First-principles data

| crystal | space group | system | method | remark | result | experiment |
|---|---|---|---|---|---|---|
| Zr3Rh2CuSn3 | Imm2 | - | r²SCAN | - | atomic volume 20.7 Å³/atom | - |
| Tl4SiCS6 | No. 2 | (010) surface plane | r2SCAN+rVV10 | - | E_surf 0.27 J/m² | - |
| RbGd2CuO4 | No. 164 | - | r2SCAN+U+rVV10 | - | magnetic moment per atom 0.00 μB per atom | - |
| ordered Ge0.5Si0.5O2 | No. 152 | - | r²SCAN | - | electronic dielectric permittivity εel (r2SCAN meta-GGA) 2.63 | - |
| Sc3Zr4CuSi5AsS5 | No. 63 | - | r²SCAN | - | magnetic moment per atom 0.00 μB per atom | - |
| SrSi6N8 | No. 44 | - | r²SCAN | - | modulus of rigidity (G) 109 GPa; Young's modulus of elasticity 268 GPa | - |
| PtHf3Ti12O32 | No. 5 | - | HSE | - | atomic volume 10.6 Å³/atom | - |
| BaNd2Sc2O7 | P42/mnm | - | HSE | 4f levels left out | calculated minimum direct band gap 5.28 eV | - |
| Ta2O5 | No. 65 | - | r2SCAN+rVV10 | - | atomic volume 16.6 Å³/atom | Ta2O5 (Pmmm): volume 12.73 Å³/atom (diffraction) |
| famatinite-type Cu3SbSe4 | - | neutral V_{Sb} defect | r2SCAN+rVV10 | - | change in net spin moment caused by a single vacancy 0.00 Bohr magnetons | - |
| Zn3SnAs2Te2 | No. 115 | - | DD-r2SCANH with spin-orbit coupling | - | energy by which the lowest direct gap exceeds the band gap with the DD-r2SCANH functional 0.00 eV | - |
| CuInS2 | P1 | - | PBE0 | - | calculated minimum direct band gap 1.64 eV; density ρ 4.67 g/cc; energy relative to competing phases 24 meV per atom | CuInS2 (chalcopyrite, I-42d): density 4.75 g/cm³; CuInS2 (tetragonal, I-42d): band gap 1.5 eV (direct) |